DFT results

At the PBEsol level, orthorhombic platinum silicide shows a lattice constant a of 5.573 Å, a lattice constant b of 3.609 Å, a lattice constant c of 5.923 Å, a density of 12.44 g/cm³, a mean distance to the nearest neighbour of 2.422 Å and a shortest distance from Pt to its first shell of neighbours of 2.422 Å. Measurements on PtSi (Pnma) find a = 5.595, b = 3.603, c = 5.932 Å (diffraction, on the paper's own axes) and a density of 12.4 g/cm³ (300 K).

According to PBE, Hf5Zr3Si8 (space group C2) has a lattice constant a of 8.386 Å, a lattice constant b of 9.883 Å, a lattice constant c of 7.465 Å, a density of 8.336 g/cm³, a mean distance to the nearest neighbour of 2.579 Å and a β of the conventional cell of 116.4 °.

At the PBEsol level, Ni6GeSi (space group P4/mmm) shows a lattice constant a of 3.494 Å, a lattice constant c of 6.989 Å, a density of 8.815 g/cm³, a mean distance to the nearest neighbour of 2.447 Å, a shortest distance from Si to its first shell of neighbours of 2.440 Å and a longest distance from Si to its first shell of neighbours of 2.471 Å.

According to PBEsol, Cs2LiScCl6 (space group R-3m) has a lattice constant a of 7.211 Å, a lattice constant c of 35.59 Å, a density of 3.298 g/cm³ and a mean distance to the nearest neighbour of 2.705 Å. Measurements on it find a = 7.3, c = 36.01 Å (12L, powder X-ray diffraction).

According to PBE, ST12 germanium (uniaxial [110] strain of +2.4%) has a lattice constant a of 6.064 Å, a lattice constant c of 7.141 Å, a density of 5.513 g/cm³, a mean distance to the nearest neighbour of 2.531 Å, a shortest distance from Ge to its first shell of neighbours of 2.528 Å and a longest distance from Ge to its first shell of neighbours of 2.559 Å. In the lab, Ge (γ, tP12, P43212) shows a density of 5.88 g/cm³ (metastable, decompressed from high pressure). In the lab, unstrained Ge (st12, P43212) shows a = 5.93, c = 6.98 Å.

According to PBEsol, calcium bromide chloride (space group P2/m) (+1.2% isotropic strain within the (001) plane) has a lattice constant a of 6.604 Å, a lattice constant b of 4.273 Å, a lattice constant c of 6.462 Å, a density of 2.839 g/cm³, a mean distance to the nearest neighbour of 2.772 Å and a shortest distance from Br to its first shell of neighbours of 2.867 Å.

According to PBEsol, wurtzite SiGe (space group P63mc) (uniaxial [11-20] strain of -1.2%) has a lattice constant a of 3.897 Å, a lattice constant c of 6.451 Å, a density of 3.973 g/cm³, a mean distance to the nearest neighbour of 2.383 Å, a shortest distance from Si to its first shell of neighbours of 2.383 Å and a longest distance from Si to its first shell of neighbours of 2.408 Å.

At the PBE+D3(BJ) level, Sn2SSe3 (space group P3m1) shows a lattice constant a of 3.797 Å, a lattice constant c of 11.91 Å, a density of 5.653 g/cm³, a mean distance to the nearest neighbour of 2.686 Å, a shortest distance from Sn to its first shell of neighbours of 2.627 Å and a longest distance from Sn to its first shell of neighbours of 2.720 Å.

At the PBE+D3(BJ) level, MoReS2Se2 (space group P3m1) shows a lattice constant a of 3.221 Å, a lattice constant c of 24.50 Å, a density of 7.607 g/cm³ and a mean distance to the nearest neighbour of 2.446 Å.

According to PBE, α-manganese sulfate has a lattice constant a of 5.325 Å, a lattice constant b of 8.177 Å, a lattice constant c of 6.924 Å, a density of 3.327 g/cm³, a mean distance to the nearest neighbour of 1.590 Å and a shortest distance from S to its first shell of neighbours of 1.473 Å. Experiment gives it a = 5.267, b = 8.046, c = 6.848 Å (diffraction, on the paper's own axes) and a density of 3.47 g/cm³ (α, X-ray density, from lattice constants).

According to PBEsol, SnGeSeTe (space group P4mm) has a lattice constant a of 4.188 Å, a lattice constant c of 6.142 Å, a density of 6.133 g/cm³ and a mean distance to the nearest neighbour of 2.776 Å.

At the PBEsol level, a 2D sheet of MnFePBr shows a lattice constant a of 3.199 Å, a lattice constant b of 3.783 Å, a mean distance to the nearest neighbour of 2.288 Å and a height between the outermost atoms of 3.113 Å.

According to PBEsol, Ge3Si3N8 (space group Pm) (+1.5% isotropic strain within the (001) plane) has a lattice constant a of 7.939 Å, a lattice constant b of 3.039 Å, a lattice constant c of 7.788 Å, a density of 4.238 g/cm³, a mean distance to the nearest neighbour of 1.771 Å and a shortest distance from Ge to its first shell of neighbours of 1.818 Å.

At the PBE+D3(BJ) level, CdCl2-type magnesium chloride (-1.2% isotropic strain within the (0001) plane) shows a lattice constant a of 3.574 Å, a lattice constant c of 17.70 Å, a density of 2.422 g/cm³, a mean distance to the nearest neighbour of 2.489 Å, a shortest distance from Mg to its first shell of neighbours of 2.489 Å and a longest distance from Mg to its first shell of neighbours of 2.489 Å. As measured, unstrained MgCl2 (R-3m) has a = 3.632, c = 17.795 Å. As measured, unstrained MgCl2 (hexagonal, R-3m) has a density of 2.33 g/cm³.

According to PBEsol, Al6P5As (space group P3m1) has a lattice constant a of 3.893 Å, a lattice constant c of 19.07 Å, a density of 2.599 g/cm³, a mean distance to the nearest neighbour of 2.374 Å, a shortest distance from Al to its first shell of neighbours of 2.368 Å and a longest distance from Al to its first shell of neighbours of 2.452 Å.

According to PBE, V4Ni4SnSi3 (space group P-43m) (uniaxial [111] strain of -1.6%) has a lattice constant a of 5.575 Å, a density of 6.149 g/cm³, a mean distance to the nearest neighbour of 2.356 Å, a shortest distance from V to its first shell of neighbours of 2.262 Å, a longest distance from V to its first shell of neighbours of 2.478 Å and a mean transverse strain of 0.473 %.

According to PBE, MnCd2Ge (space group P-42m) has a lattice constant a of 5.972 Å and a lattice constant c of 8.659 Å.

At the PBE level, Mo3Mn3B8 (space group Pmm2) shows a lattice constant a of 3.030 Å, a lattice constant b of 3.102 Å and a lattice constant c of 13.16 Å.

At the rev-vdW-DF2 level, FeBN2 (space group P-3m1) (at 8 GPa) shows a lattice constant a of 2.569 Å, a lattice constant c of 12.07 Å, a density of 4.556 g/cm³, a mean distance to the nearest neighbour of 1.614 Å and a change in volume of -11.28 %.

According to r2SCAN, ScCu2InO4 (space group C2/m) (+3% biaxial strain in the (010) plane) has a lattice constant a of 12.01 Å, a lattice constant b of 3.189 Å, a lattice constant c of 5.848 Å, a density of 5.276 g/cm³, a mean distance to the nearest neighbour of 1.945 Å and a shortest distance from In to its first shell of neighbours of 2.187 Å.

According to r2SCAN, In2TeS (space group R-3m) has a lattice constant a of 4.216 Å, a lattice constant c of 20.41 Å, a density of 6.171 g/cm³ and a mean distance to the nearest neighbour of 2.924 Å.

According to r2SCAN, HfW2TiO8 (space group Cmmm) has a lattice constant a of 6.688 Å, a lattice constant b of 6.903 Å, a lattice constant c of 5.902 Å, a density of 8.800 g/cm³, a mean distance to the nearest neighbour of 1.992 Å and a shortest distance from Hf to its first shell of neighbours of 2.047 Å.

According to PBEsol, SnSi3O8 (space group Pmmm) (+1% biaxial strain in the (001) plane) has a lattice constant a of 2.844 Å, a lattice constant b of 6.221 Å, a lattice constant c of 6.199 Å, a density of 5.011 g/cm³, a mean distance to the nearest neighbour of 1.820 Å and a shortest distance from Si to its first shell of neighbours of 1.733 Å.

At the PBEsol level, Mg4TeSe3 (space group P-43m) shows a lattice constant a of 6.061 Å, a density of 3.443 g/cm³ and a mean distance to the nearest neighbour of 2.608 Å.